Computed values

Sn5Ba (P6/mmm, No. 191) by rev-vdW-DF2 (remark: doubtful) => density of states within about 0.2 eV of the Fermi level 0.461 states/eV per atom
Sb4MnSe8 (R-3m, No. 166), biaxially strained by +2.4% in the (0001) plane by PBEsol+SOC => magnetic moment 0.29 μB/atom
Bi4Zn2CaBa (Imma, No. 74) by PET-OMAD-S (machine-learned potential) (remark: without LO-TO splitting) => highest zone-center phonon 159 cm-1
YC2 (yttrium dicarbide) (C2/c, No. 15) by rMS-RPBEl (remark: doubtful: it includes the strain energy of another functional's geometry) => formation energy -0.29 eV/atom [experimental value: YC2 (I4/mmm): formation enthalpy = -91 kJ/mol (Knudsen effusion mass spectrometry at 2270-2550 K)]
Co3CeB2 (P6/mmm, No. 191), biaxially strained by +2% in the (0001) plane by PBEsol => volume 10.8 Å³/atom [experimental value: unstrained Co3CeB2 (P6/mmm): volume = 11.23 Å³/atom (diffraction)]
CrRh2Te4 (C2/m) by HSE06 => computed band gap 0.00 eV
ZnSiCl6 (R-3, No. 148), fixed CdSiCl6 cell by GW (G0W0 from r2SCAN) => computed band gap 4.20 eV
Fe6C3N2 (R-3m, No. 166), at 6 gigapascals by r2SCAN => volume 8.9 Å³/atom